Computed values

| Compound | Symmetry | Case | Functional | Remark | Result | measured |
|---|---|---|---|---|---|---|
| SnSi7 | Cmm2 | - | HSEsol | - | calculated largest E_g near the Fermi energy 0.642 eV; calculated electronic gap between occupied and empty levels 0.642 eV | - |
| orthorhombic GeSiO4 | Cmmm | Bi substituting for Si (Bi_Si), sublattice concentration 1/4 | WC | - | calculated largest E_g near the Fermi energy 0.647 eV; calculated electronic gap between occupied and empty levels 0.000 eV | - |
| cubic Cu2ClBr | P2_13 | neutral Br on the Cl site (Br_Cl), simulation box of 32 atoms | B3LYP | - | calculated largest E_g near the Fermi energy 2.370 eV; calculated electronic gap between occupied and empty levels 2.370 eV | - |
| monoclinic InScN2 | P2/m | neutral Sc monovacancy (V_Sc) (site 2 of 2), simulation box of 24 atoms | DFT-PBEsol | doubtful: the moment doesn't fit the electron count, so bands are partly filled on this k-mesh | calculated largest E_g near the Fermi energy 1.405 eV; calculated electronic gap between occupied and empty levels 0.000 eV | - |
| SnC | P63mc | neutral Sn interstitial, 36-atom cell | DFT-PBE | - | calculated largest E_g near the Fermi energy 0.266 eV; calculated electronic gap between occupied and empty levels 0.266 eV | - |
| tetragonal GeSi5N8 | I-4 | neutral N self-interstitial (N_i), simulation box of 28 atoms | PBE0 | doubtful | calculated largest E_g near the Fermi energy 3.033 eV | - |
| monoclinic Sb4S3Se3 | Pm | neutral S monovacancy (V_S) (site 2 of 6), simulation box of 40 atoms | DFT (LDA) | doubtful | calculated largest E_g near the Fermi energy 0.655 eV; calculated electronic gap between occupied and empty levels 0.655 eV | Sb4S3Se3 (alloy, Pnma): band gap = 1.33 eV (nanostructure, optical absorption) |
| InGaAl2N4 | Pm | neutral Cu interstitial, 32-atom cell | DFT-PBEsol | - | calculated largest E_g near the Fermi energy 1.547 eV; calculated electronic gap between occupied and empty levels 0.000 eV | - |
| ZrHf2S4Te2 | - | neutral Te on the Hf site (Te_Hf) in a sheet, simulation box of 36 atoms | DFT-PBE | - | calculated largest E_g near the Fermi energy 0.734 eV; calculated electronic gap between occupied and empty levels 0.734 eV | - |
| tetragonal Be2SiGeAs4 | I-4 | - | DFT-PBE | - | calculated largest E_g near the Fermi energy 0.595 eV; calculated electronic gap between occupied and empty levels 0.595 eV | - |
| orthorhombic GaSBr | Pmmn | Se substituting for Br (Se_Br), sublattice concentration 1/8 | PBE+D3(BJ) | - | calculated largest E_g near the Fermi energy 0.879 eV; calculated electronic gap between occupied and empty levels 0.059 eV | - |
| monoclinic Sn4S7Se | Pm | neutral S monovacancy (V_S) (site 7 of 7), simulation box of 24 atoms | HSE06@PBE | - | calculated largest E_g near the Fermi energy 1.010 eV; calculated electronic gap between occupied and empty levels 1.010 eV | - |